DFT results

Q: What does r2SCAN+SOC give for a (0001) slab of Ba3RuN3 (barium ruthenium nitride) (P63/m, #176) (5.5 Å slab) (remark: doubtful: it includes the strain energy of another functional's geometry)?
A: The surface energy is 0.53 J/m2.

Q: What does MACE-MPA-0 (machine-learned potential) give for Mg incorporated on the In sublattice in B2 PdIn (1 out of 16)?
A: The substitution energy is -0.75 eV.

Task: estimate the mBEEF result for a neutral interstitial C atom in intermetallic Ni6InSn (P-6m2, #187) (24 atoms per supercell).
Answer: density of states within about 0.4 eV of the Fermi level 0.701 states/eV per atom

Q: What does r²SCAN give for a (110) slab of intermetallic HfCoNiGa (F-43m, #216) (6.3 Å slab)?
A: The density of states within about 0.2 eV of the Fermi level is 0.402 states/eV per atom, the spin polarisation near the Fermi level is -3.23 % and the largest spin moment on one atom is 1.462 μB.

Q: What does r²SCAN give for a neutral Ba vacancy (13-fold site) in Ba4Ag2Ga (R-3m) (28-atom cell)?
A: The density of states within about 0.4 eV of the Fermi level is 0.809 states/eV per atom.

Task: estimate the r²SCAN result for a (111) slab of fcc Pt (9.0 Å slab).
Answer: mean distance to the nearest neighbour 2.778 Å, distance between the film's outermost nuclei 6.831 Å and shortest distance between two atoms 2.770 Å

Q: What does PBEsol give for Sc substituting for Zr in Ba2ZrRhO6 (Fm-3m) (1 in 4)?
A: The substitution energy is 1.33 eV.

Task: estimate the r²SCAN result for a (110) slab of intermetallic MgZrAg (P4/nmm, #129) (11.6 Å slab).
Answer: work function 3.96 eV

Task: estimate the LDA result for a (10-10) slab of intermetallic MgAu2Ga (P63/mmc, #194) (3.8 Å slab) (remark: doubtful: it includes the strain energy of another functional's geometry).
Answer: surface energy 1.65 J/m2

Task: estimate the MACE-MPA-0 (machine-learned potential) result for a neutral interstitial O atom in intermetallic LaCu2Zn10 (P-1, #2) (26-site supercell, all Δμ = 0 relative to the elemental phases).
Answer: formation energy -3.01 eV

Task: estimate the r²SCAN result for Ti substituting for Fe in MnFe2Si (Fm-3m) (1 in 16) (remark: doubtful).
Answer: largest spin moment on one atom 2.863 μB

Task: estimate the PBEsol result for intermetallic LaYAuZn (F-43m, #216).
Answer: density of states within about 0.4 eV of the Fermi level 0.940 states/eV per atom

Q: What does PBEsol give for intermetallic Zr2WMo3 (R-3m, #166)?
A: The density of states within about 0.4 eV of the Fermi level is 0.588 states/eV per atom.

Q: What does PET-OMAD-S+D3(BJ) (machine-learned potential) give for Y2CI2 (R-3m, #166)?
A: The volume is 24.6 Å³/atom.

Task: estimate the vdW-DF2 result for intermetallic Fe3Ga (Pm-3n, #223).
Answer: density of states within about 0.4 eV of the Fermi level 0.806 states/eV per atom, spin polarisation near the Fermi level -14.07 % and largest spin moment on one atom 2.209 μB
Experiment gives Fe3Ga (Fm-3m) an ordered moment of 2.5 μB (for Fe).

Q: What does HSE06 give for a (001)-cut slab of DyTiGe (dysprosium titanium germanide) (roughly 8 Å in thickness, outermost Dy sites occupied by Sc)?
A: The computed band gap is 0.00 eV.